DFT results

1. 6H-carborundum (space group P6<sub>3</sub>mc), initialized in form 2 of P63mc: rev-vdW-DF2 compression modulus 215 GPa [lab value: bulk modulus 226 GPa (6H polytype, single crystal, 300 K, single-crystal XRD in diamond anvil cell)]
2. monoclinic zirconium(IV) oxide, (001) in-plane biaxial strain of +0.75%: DFT (LDA) strain energy E<sub>s</sub> 1.700 meV per atom, mean in-plane stress (negative in compression) 3.152 GPa
3. CoAgGe<sub>2</sub> (space group Pmn2<sub>1</sub>), at 3 gigapascals: DFT-PBEsol density of electronic states g(E) within roughly 0.2 eV on either side of the Fermi level 0.386 states/eV per atom
4. AlBAs<sub>2</sub> (space group P3m1): GW (G₀W₀@PBE) (remark: doubtful: the step to a band edge, which was taken from another method's bands, may not hold here) calculated minimum direct energy gap 1.010 eV
5. SiO2 (space group P6222): rigid-ion Morse (force field) relative total energy (I-4m2 phase taken as zero) -254.6 meV per atom
6. cobalt monosilicide (CoSi) (space group P6<sub>3</sub>/mmc), optimized from the NiAs prototype: DFT-PBEsol cell volume per atom 12.1 Å³/atom
7. MgCd<sub>3</sub>Se<sub>4</sub> (space group Amm2), ε = +3% along [100], all other strain components zero: DFT-r2SCAN direction-averaged hole mass m<sub>h</sub> (harmonic mean) 0.323 mₑ, strain energy E<sub>s</sub> 5.957 meV per atom, stress along the uniaxial loading direction (positive for tension) 2.227 GPa
8. Ba<sub>3</sub>Ti<sub>2</sub>SnO<sub>9</sub> (space group Cmmm), +1.2% [100] uniaxial strain: rigid-ion Morse (force field) cell volume per atom 13.3 Å³/atom
9. Ba₂LaRuO₆ (space group P1̄), uniaxial strain ε = -1% along [100]: DFT-PBEsol largest Ru–ligand distance in the first coordination shell 1.957 angstrom, average strain perpendicular to the loading direction 0.384 %
10. In<sub>5</sub>AlP<sub>6</sub> (space group Cm): DFT-r2SCAN formation enthalpy -0.43 eV/atom
11. Ba2TiSnO6 (space group P4/mmm): DFT-PBEsol formation enthalpy -2.76 eV/atom
12. TmVO4 (space group I41/amd), -2% uniaxial strain along [110]: DFT-PBE lattice parameter a 7.135 angstrom, unit-cell edge length c 6.299 angstrom, theoretical density 5.884 g/cc, nearest-neighbor distance averaged over all atoms 1.817 angstrom, d<sub>min</sub>(O–first shell) 1.722 angstrom, largest O–ligand distance in the first coordination shell 1.722 angstrom [lab value: unstrained TmVO4 (I41/amd): a = 7, c = 6.2 Å (diffraction)]
13. m-hafnium(IV) oxide: DFT-PBEsol (remark: doubtful) smallest separation between any hafnium atom and another atom 2.033 angstrom
14. Ta<sub>6</sub>CN<sub>2</sub> (space group P312): DFT-r2SCAN cell volume per atom 13.5 Å³/atom
15. Ge<sub>2</sub>GaSbTe<sub>5</sub> (space group R3m): DFT (LDA) density of electronic states g(E) within roughly 0.2 eV on either side of the Fermi level 0.333 states/eV per atom
16. CuSbF<sub>4</sub> (space group Cmmm), at 6 gigapascals: DFT-PBEsol (remark: doubtful) lattice constant b 6.565 angstrom, d<sub>min</sub>(Cu–first shell) 1.978 angstrom